First-principles data

rhombohedral BiSbSe2Te (space group R3m) by r²SCAN → cell volume per atom 31.2 Å³/atom
AlB2-type MgB2 (space group P6/mmm) by r2SCANh (remark: without LO-TO splitting) → highest-frequency Γ mode without LO–TO splitting 729 cm^-1
tetragonal GeLi2PbS4 (space group I-42m), with r2SCAN cell and atomic positions by HSE → calculated energy gap 3.05 eV; vs experiment: band gap = 2.41 eV (tetragonal)
yellow-phase cesium tin iodide by B3LYP → cell volume per atom 50.9 Å³/atom; vs experiment: volume = 43.59 Å³/atom (300 K, diffraction)
rutile NiF2 (space group P42/mnm) by r²SCAN → lattice parameter a 4.650 Å, lattice constant c 3.069 Å; vs experiment: a = 4.65, c = 3.08 Å (rutile)
tetragonal Ag2Y (space group I4/mmm) by HSEsol → lattice parameter a 3.687 Å, lattice constant c 9.134 Å; vs experiment: a = 3.701, c = 9.201 Å (MoSi2 type)
Pb2(VO)3(SeO3)5 (space group Pnma) by HSE → V spin moment 0.71 Bohr magnetons
cubic As2Cd4I3 (space group Pa-3) by r²SCAN → ΔEf -0.47 eV per atom
orthorhombic germanium selenide, based on the r²SCAN-rVV10 crystal structure by GGA-PBEsol (remark: on the structure from r²SCAN+rVV10) → ion-clamped dielectric constant 15.2
orthorhombic lithium metagermanate (space group Cmc2_1) by r²SCAN → bulk modulus B0 76 GPa
Li4GeS4 (space group Pnma) by HSE06+D3 → ΔEf -1.24 eV per atom
tetragonal Cu4O3 (space group I4_1/amd) by revPBE → ΔEf -0.41 eV per atom
Cu3SbSe3 (space group Pnma) by r²SCAN → ΔEf -0.18 eV per atom; vs experiment: formation enthalpy = -164 kJ/mol, or -0.2428 eV/atom (powder, 298 K, EMF)
cervantite (antimony tetroxide) by PBE0 → calculated minimum direct band gap 4.08 eV; vs experiment: band gap = 3.26 eV (powder, UV-vis absorption at room temperature)
cubic niobium (space group Im-3m) by PBE+D3 → bulk modulus B0 183 GPa; vs experiment: bulk modulus = 170.2 GPa (298 K, isothermal)
orthorhombic lithium iron phosphate (space group Pnma), r2SCAN+U relaxed structure by HISS → calculated minimum direct band gap 5.73 eV
Pt2B (space group P63/mmc) by vdW-DF3-opt2 → cell volume per atom 12.8 Å³/atom
BiCu3O2(SeO3)2Cl (space group Pmmn) by HSE06+D3 → cell volume per atom 14.4 Å³/atom; vs experiment: volume = 14.73 Å³/atom (diffraction)
ErPO4 (space group I41/amd) by revTPSS (remark: without LO-TO splitting) → highest-frequency Γ mode without LO–TO splitting 1042 cm^-1; vs experiment: highest zone-centre phonon = 1058 cm⁻¹ (295 K, micro-Raman)
La2Zr2O7 (space group Fd-3m) by HSEsol → ΔEf -3.73 eV per atom; vs experiment: formation enthalpy = -4102 kJ/mol (powder, 298 K, high-temperature oxide melt drop solution calorimetry)
cubic barium hexaboride (space group Pm-3m) by HSEsol → calculated minimum direct band gap 0.28 eV
B1 barium sulfide, based on the r²SCAN-rVV10 crystal structure by DD-r2SCANH with spin-orbit coupling → calculated minimum direct band gap 3.92 eV; vs experiment: smallest direct gap = 3.94 eV (NaCl type, single crystal, 2 K, direct gap at X point)
Ag3VO4 (space group C2/c) by vdW-DF-cx → ΔEf -1.13 eV per atom
tetragonal yttrium orthovanadate (space group I4_1/amd), with r2SCAN cell and atomic positions by HSE → calculated minimum direct band gap 4.49 eV; vs experiment: band gap = 3.8 eV (zircon, single crystal, optical absorption and reflectance)